Computed values

At the PBEsol level, Cs4SrCaMg2Bi4 [P1] shows a ΔE vs. I-42m order of 4.731 meV atom⁻¹.

In experiments on C6H12N3OP (R3m) at ambient pressure, a = 9.28, c = 7.301 Å (diffraction). At the HSE06+D3 level, C6H12N3OP [R3m] (2 GPa) shows a unit cell dimension a of 8.926 Å, a c lattice constant of 7.156 Å, a crystallographic density Dx of 1.747 g/cm^3, a mean nearest-neighbour distance of 1.172 Å, a minimum distance from C to its nearest neighbors of 1.089 Å and a first-shell C bond distance (max.) of 1.092 Å.